DFT results

Ru2SrO6 [No. 162] was studied in PET-MAD-S 1.6+D3(BJ) (machine-learned potential), where its volume per atom equals 13 Å^3/atom. PdCs2F3Cl [No. 38] was studied in r²SCAN, where its volume per atom equals 26 Å^3/atom. Within PBEsol, Zn4STe3 [No. 156] is found to have a volume per atom of 26 Å^3/atom. Sn2HgPbSe4 [No. 47] was studied in PBEsol, where its volume per atom equals 26 Å^3/atom. Within HSE06, LiZnSbO4 [I-4] is found to have a volume per atom of 14 Å^3/atom. AlGaZn2 [No. 12] was studied in HSE03, where its volume per atom equals 16 Å^3/atom. Within LDA, RhNb [No. 123] ((100) biaxial strain, ε = -0.8%) is found to have a volume per atom of 15 Å^3/atom. When unstrained RhNb (P4/mmm) is measured, the volume is 15.38 Å³/atom (diffraction). WSeCl4 [No. 2] was studied in r2SCAN+D3(BJ)-ATM, where its volume per atom equals 27 Å^3/atom. Within HSE06, SnInZnMg [No. 156] is found to have a volume per atom of 25 Å^3/atom. Zn2SSe [I-42d] was studied in BLYP, where its volume per atom equals 23 Å^3/atom. CuScS2 [No. 156] was studied in LDA, where its volume per atom equals 17 Å^3/atom. Experiment gives CuScS2 (P3m1) a volume of 18.40 Å³/atom (diffraction). Co2LaB2 [No. 139] was studied in BEEF-vdW, where its volume per atom equals 13 Å^3/atom.